First-principles data

BaZnSbF (P4/nmm) | DFT (PBE) | cell volume per atom 24.7 Å3/atom [measured: volume 24.08 Å³/atom (293 K, diffraction)]
KN3 (C2/m) | r²SCAN, on the structure from r²SCAN+rVV10, of the electrons alone | r2SCAN refractive index 1.583 | optical birefringence from the r2SCAN functional 0.404 [measured: KN3 (I4/mcm): size of the birefringence 0.14 (at 589 nm, approximate value)]
C2N4S2 (C2/m) | r²SCAN+D3 | cell volume per atom 15.8 Å3/atom
NaSbSe2 (Fd-3m) | HSE06 hybrid DFT | calculated minimum direct band gap 1.69 eV [measured: NaSbSe2 (Fm-3m): band gap 1.3 eV (298 K, approximate)]
ScRhB (P-62m) | r2SCAN meta-GGA | magnetic moment 0.00 μB per atom
CoMnO3(OH) (Pm) | r2SCAN meta-GGA | E_f -1.54 eV/atom
Fe2O(AsO4) (C2/m) | r2SCAN meta-GGA | current spin polarization along the optimal direction 0.0 % | maximum altermagnetic splitting ΔE_max 0.00 eV | average altermagnetic spin splitting 0.000 eV | stabilization energy of the best altermagnetic state over the best non-altermagnetic state -36.8 meV per magnetic atom
Ni2Sb3Te (R-3) | r2SCAN meta-GGA | magnetic moment 0.00 μB per atom
SrPtSi (P6_3/mmc) | r2SCAN meta-GGA | cell volume per atom 23.3 Å3/atom
Ca2CrNbO6 (P2_1/c) | DFT (PBE) | magnetic moment 0.00 μB per atom
Li2MnTiO4 (C2) | r²SCAN+U | E_f -2.59 eV/atom
TlPbF3 (Pna2_1) | r²SCAN+rVV10 | calculated bandgap 4.04 eV
CsReBr2Cl2 (C2/c) | r²SCAN+rVV10 | mass per unit volume 5.00 g/cm³ | cohesive energy of the solid 3.39 eV/atom
scandium monoselenide (P6_3/mmc) | r2SCAN meta-GGA | magnetic moment 0.00 μB per atom
potassium hexahydroxostannate (R32) | r²SCAN+rVV10 | E_f -1.45 eV/atom
HoIn (Pm-3m) | r2SCAN meta-GGA | E_f -0.58 eV/atom
MoTcBr7 (Cm) | r²SCAN+rVV10 | mass per unit volume 4.57 g/cm³ | energy relative to competing phases 49 meV atom⁻¹ | cohesive energy of the solid 3.17 eV/atom
β-VTeO4 | r²SCAN+U | cell volume per atom 13.6 Å3/atom [measured: volume 12.78 Å³/atom (diffraction)]
NbMo2Co2B5 (Cmcm) | r2SCAN meta-GGA | shear modulus μ 160 GPa | Young's modulus E 405 GPa
HfTi2Cr3Ge3 (P2_1/c) | r2SCAN meta-GGA | calculated bandgap 0.00 eV
URuGe (Pnma), NM calculation | r2SCAN meta-GGA | E_f -0.41 eV/atom
heazlewoodite (trinickel disulfide) | r2SCAN meta-GGA | mass per unit volume 6.08 g/cm³ | energy relative to competing phases -43 meV atom⁻¹ | cohesive energy of the solid 4.41 eV/atom | total density of states (TDOS) at EF 0.40 per eV per atom [measured: density 5.82 g/cm³ (heazlewoodite), cohesive energy 4.3 eV per atom]
GdCdAl3 (I4mm) | r2SCAN meta-GGA | E_f -0.27 eV/atom
NdPb4Sb4 (P-3m1) | r²SCAN+rVV10 | cell volume per atom 32.9 Å3/atom
WSeS (R3m) | r²SCAN+D4 | cell volume per atom 19.4 Å3/atom
BaWO4 (Cmcm) | r2SCAN meta-GGA | cell volume per atom 19.2 Å3/atom
La3Lu5O12 (Pm) | DFT (PBE) | cell volume per atom 14.6 Å3/atom
ScInTeSe (R3m) | r²SCAN+rVV10 | bulk modulus K 41 GPa
Ba2Pb2Pa2O11 (Cmmm) | HSE06 hybrid DFT | Eg (HSE06) 1.35 eV
CuVO2 (P6_3/mmc) | r2SCAN meta-GGA (remark: the magnetic order is undecided) | magnetic moment 0.00 μB per atom
CeIr5 (F-43m) | DFT (PBE) | cell volume per atom 17.1 Å3/atom [measured: CeIr5 (P6/mmm): volume 17.43 Å³/atom (diffraction)]
CeMg8C (P4/nmm) | a learned potential, which relaxed it where DFT didn't | equilibrium volume predicted by a machine-learned interatomic potential 21.54 Å3/atom | formation energy ΔEf predicted by a machine-learned interatomic potential (MLIP) for its own relaxed structure -0.034 eV/atom | energy above hull after MLIP-only relaxation 48 meV atom⁻¹